Task: estimate the rVV10 result for W-site Nb (Nb_W) (site 2 of 2) in orthorhombic W2MoVSe8 in Pmm2 (1-in-4 replacement).
Answer: density of states within about 0.4 eV of the Fermi level 0.535 states/eV per atom

Q: What does SOGGA give for BaAl2Si2 in I4/mmm?
A: The formation energy is -0.34 eV/atom.

Task: estimate the LDA result for hexagonal ZrPdAg(11-20) in P6_3/mmc (film 4.7 angstroms in thickness).
Answer: work function 4.43 eV

Task: estimate the r²SCAN+rVV10 result for orthorhombic La3Ni3Ge2(001) in Cmcm (film 7.9 angstroms in thickness).
Answer: density of states within about 0.2 eV of the Fermi level 0.889 states/eV per atom

Task: estimate the r²SCAN result for antifluorite Li2S(110) in Fm-3m (film 16.0 angstroms in thickness).
Answer: electron affinity 1.67 eV

Task: estimate the LDA result for S-site As (As_S) (site 2 of 6) in triclinic AgP2BiS6 in P-1 (1-in-24 replacement).
Answer: net spin moment of the cell 1 μB and largest spin moment on one atom 0.559 μB

Task: estimate the GGA-PBEsol result for monoclinic LaScGeO5 in C2/c.
Answer: formation energy -2.94 eV/atom

Task: estimate the PBEsol+DMFT result for Ni-site Sn (Sn_Ni) in tetragonal SrLaNiO4 in I4mm (1-in-5 replacement).
Answer: largest lasting moment of a d shell in the paramagnet 1.047 μB and largest instantaneous moment of a d shell 1.484 μB

Q: What does HSE06 give for O-site N (N_O) (site 1 of 4) in monoclinic MoInO4 in P2_1/c (1-in-32 replacement)?
A: The lattice constant a is 7.526 Å, the lattice constant b is 5.211 Å, the lattice constant c is 7.473 Å, the mean distance from the doped site to its 3 nearest neighbours is 2.036 Å and the change in volume per atom is 0.362 %.

Q: What does r²SCAN give for Bi substituting for Hf (next to 3 N) in Hf3Zr3CN3 in Cm (1 in 9)?
A: The density of states within about 0.4 eV of the Fermi level is 0.386 states/eV per atom.

Q: What does r²SCAN give for MnFe2Ge in Fm-3m (remark: doubtful: it includes the strain energy of another functional's geometry)?
A: The formation energy is 0.10 eV/atom.

Task: estimate the AM05 result for cubic CrRh3 in Pm-3m.
Answer: magnetic moment 0.30 μB/atom

Q: What does HSE06 give for Sb-site Ge (Ge_Sb) (site 4 of 7) in monoclinic InGa5AlSb7 in Cm (1-in-21 replacement)?
A: The theoretical widest gap near the Fermi level is 0.577 eV and the theoretical gap between filled and empty levels is 0.000 eV.

Task: estimate the optB88-vdW result for Nb-site Ta (Ta_Nb) in orthorhombic NbTe5 in Cmcm (1-in-6 replacement) (remark: doubtful: it includes the strain energy of another functional's geometry).
Answer: substitution energy 0.34 eV

Q: What does rVV10 give for rhombohedral Hf3S3Se2Te in R3?
A: The hole mass (harmonic mean over directions) is 0.266 m_e, the shear modulus (Hill average) is 22.00 GPa, the Young's modulus (Hill average) is 54.46 GPa, the elastic constant C11 is 114.5 GPa and the elastic constant C12 is 23.96 GPa.

Q: What does GGA-PBEsol give for Ni substituting for Cu in CaScCuSe3 in Cmcm (1 in 6) (remark: doubtful)?
A: The net spin moment of the cell is 0.500 μB and the largest spin moment on one atom is 0.281 μB.

Q: What does LDA give for chlorargyrite (AgCl)?
A: The volume is 19.5 Å³/atom.
Experimentally, it has a volume of 21.33 Å³/atom (diffraction).

Task: estimate the BEEF-vdW result for tetragonal Ta4Rh5(100) in I4/mmm (film 16.8 angstroms in thickness).
Answer: work function 4.56 eV

Q: What does HSE06 give for hexagonal Hf4GaAsN2(11-20) in P-6m2 (film 8.2 angstroms in thickness) (remark: doubtful: it includes the strain energy of another functional's geometry)?
A: The surface energy is 1.86 J/m2.

Task: estimate the r²SCAN result for tetragonal Mg3PtAu2 in P4/mmm.
Answer: formation energy -0.70 eV/atom

Q: What does LDA give for tetragonal RbKCaH4(100) in I4mm (film 6.6 angstroms in thickness) (remark: doubtful: it includes the strain energy of another functional's geometry)?
A: The surface energy is 0.38 J/m2.

Q: What does r²SCAN+SOC give for tetragonal ZrTiPt2Pd4 in P4/mmm (remark: doubtful: the average over energy may be far from the value at the Fermi level itself, and can even change the other way)?
A: The density of states within about 0.4 eV of the Fermi level is 0.495 states/eV per atom.

Task: estimate the GGA-PBEsol result for a neutral missing N atom (V_N) in tetragonal GaN in P4_2/mnm (32-atom simulation cell, Ga-rich chemical potentials).
Answer: formation energy 2.70 eV

Task: estimate the r²SCAN result for Se-site Br (Br_Se) (next to 2 Cd and 2 Hg) in orthorhombic MgCd2HgSe4 in Pmm2 (1-in-16 replacement).
Answer: theoretical widest gap near the Fermi level 1.045 eV and theoretical gap between filled and empty levels 0.000 eV